GLLB-SC gives rhombohedral AlInO3 (space group R3) (+1.5% biaxial strain in the (0001) plane) a calculated band gap of 4.45 eV.
GGA-PBEsol predicts that orthorhombic Ni2PAs (space group Amm2) (-1% biaxial strain in the (001) plane) has a calculated band gap of 0.00 eV.
HSE06@PBE predicts that trigonal InGa2N3 (space group P-3m1) (-2% uniaxial strain along [11-20]) has a calculated band gap of 1.31 eV.
GGA-PBEsol gives β-chromium phosphate (remark: not the ground state) a calculated band gap of 0.71 eV.
r²SCAN predicts that monoclinic GaSc2Y3N6 (space group Cm) has a calculated band gap of 0.83 eV.
HSE gives hexagonal tungsten trioxide (space group P6/mmm) (at 6 GPa) a calculated band gap of 1.76 eV. Experimentally, WO3 (P6/mmm) has a band gap of 2.81 eV (nanostructure, UV-vis diffuse reflectance).
HSE06@PBE gives tetragonal SnHfSi2O8 (space group I-4m2) (-1.5% uniaxial strain along [001], other dimensions held) a calculated band gap of 4.97 eV.
GGA-PBEsol predicts that NaMnVF6 (space group P42nm) has a calculated band gap of 0.00 eV.
r²SCAN gives hexagonal MoWTe4 (space group P-6m2) (+3% biaxial strain in the (0001) plane, other dimensions held) a calculated band gap of 0.55 eV.
GGA-PBEsol predicts that cubic AgAl3 (space group Pm-3m) has a calculated band gap of 0.00 eV.
GGA-PBE predicts that monoclinic InSc2N3 (space group C2/m) has a calculated band gap of 1.48 eV.
GGA-PBEsol gives trigonal Al2Hf4CN (space group P-3m1) a calculated band gap of 0.00 eV.
HSE06@PBE predicts that orthorhombic BiAuBr4 (space group Cmmm) has a calculated band gap of 1.37 eV.
HSE06@PBE predicts that orthorhombic AlGa2As3 (space group Imm2) (+1.6% uniaxial strain along [010]) has a calculated band gap of 1.50 eV.
HSE06@PBE gives trigonal ZnMgO2 (space group P3m1) (-1% uniaxial strain along [0001]) a calculated band gap of 3.61 eV. As measured, Mg0.5Zn0.5O (alloy) has a band gap of 4.5 eV (film, metastable solid solution).
GGA-PBE gives tetragonal Ag2CrTi2 (space group I4/mmm) (at 7.5 GPa) a calculated band gap of 0.00 eV.